DFT results

Crystal, Symmetry, System, experiment, Functional, Remark, Result
monoclinic TaMo2W3Al2, C2, -, -, GGA-PBEsol, -, formation energy -0.16 eV/atom
tetragonal CsRb2MnO4, I-42m, P = 1.5 GPa, -, HSE, -, change in volume -4.247 %
cubic MnNiSn, F-43m, -, -, MS-PBEl, -, volume 17.0 Å³/atom
tetragonal TiCr2Ga5, I4/mmm, -, -, r²SCAN, not the ground state, formation energy -0.20 eV/atom
LaScH2ClI3, P3m1, -, -, rVV10, -, mean electron effective mass 1.63 m_e
cubic ordered Ta0.75Nb0.25Co2Ga, Pm-3m, ferromagnetic (111) planes stacked antiferromagnetically, -, GGA-PBEsol, -, density of states within about 0.4 eV of the Fermi level 1.043 states/eV per atom; largest spin moment on one atom 0.000 μB; energy relative to the ferromagnetic start 55.76 meV per Co atom
monoclinic SO2, P21, P = 1.5 GPa, "SO2 (Aea2) at ambient pressure: volume = 18.45 Å³/atom (143 K, diffraction)", rev-vdW-DF2, -, volume 15.7 Å³/atom
rhombohedral Co3Cu4, R3m, -, -, GGA-PBEsol, -, net magnetic moment 0.66 μB/atom
tetragonal La2YO2, I4/mmm, -, -, GGA-PBEsol, -, volume 28.0 Å³/atom
TiOCl, -, 2D sheet, -, r²SCAN, -, mean distance to the nearest neighbour 2.146 Å; height between the outermost atoms 4.941 Å; lattice constant a 3.259 Å; lattice constant b 4.013 Å; mean distance from the Ti site to its 6 nearest neighbours 2.162 Å
brucite-type H2FeO2, -, -, -, rev-vdW-DF2, -, shear modulus (Hill average) 31.09 GPa; Young's modulus (Hill average) 79.07 GPa; elastic constant C11 117.4 GPa; elastic constant C12 44.24 GPa; elastic constant C13 34.11 GPa; elastic constant C33 75.13 GPa
triclinic C4H5AsO4S, P-1, -, -, rVV10, -, volume 11.9 Å³/atom